Computed values

MS-B86bl predicts that ordered Hf0.5Zr0.5O2 [Cmmm] has an atomic volume of 12.8 A^3/atom. PET-MAD-S 1.6 (machine-learned potential) gives Si-III (+1% biaxial strain parallel to (111)) an atomic volume of 18.6 A^3/atom. As measured, unstrained Si (Ia-3) has a volume of 18.26 Å³/atom (diffraction). OFR2 predicts that Na2YBiO4 [P2/m] (under 7.5 GPa) has a calculated band gap of 2.36 eV. PBEsol predicts that Mg4Cu2SnGe [P-6m2] has a c33 of 77.13 GPa, a c44 of 24.39 GPa, a ν (Hill average) of 0.368, a speed of sound (longitudinal, polycrystalline) of 4.210 km/s, a transverse wave speed cT in a polycrystalline solid of 1.925 km/s and a ΘD (elastic) of 244.5 K.